DFT results

Crystal  Space group  Theory  Cell volume per atom [A^3/atom]  lab value
rhombohedral Ba2Pd6SiSb  R-3m  DFT (r2SCAN)  22.8  -
triclinic C11H9NO2Se  P-1  r2SCAN+rVV10  10.3  volume 10.81 Å³/atom (123 K, diffraction)
rhombohedral Ba2BiAt  R-3m  r2SCAN+rVV10  47.5  -
monoclinic CaAsSe3  P2_1/c  r2SCAN+rVV10  25.9  -
monoclinic SnVSe4  C2/m  r2SCAN+rVV10  23.3  -
rhombohedral K3Na3CoBr8  R-3m  r2SCAN+U+rVV10  30.8  -
Pu2N2F  C2/m  DFT (r2SCAN)  15.4  -
monoclinic Li2NiMnTi2O8  C2/m  r2SCAN+U  10.2  -
monoclinic Y2Rh  C2/m  DFT (r2SCAN)  25.6  -
rhombohedral K3Sc3SnSe8  R-3m  r2SCAN+rVV10  27.3  -
PdAu6In  P-6m2  DFT (r2SCAN)  17.6  -
triclinic Li2SrPuCl8  P-1  r2SCAN+U  27.5  -
MgAu2Zn  Fm-3m  DFT (r2SCAN)  16.4  -
orthorhombic LaAuZn2  Cmcm  DFT (r2SCAN)  20.5  -
orthorhombic V4C2As  Pnma  DFT (r2SCAN)  11.2  -
tetragonal Ca4YAg5  P4/mmm  DFT (r2SCAN)  24.8  -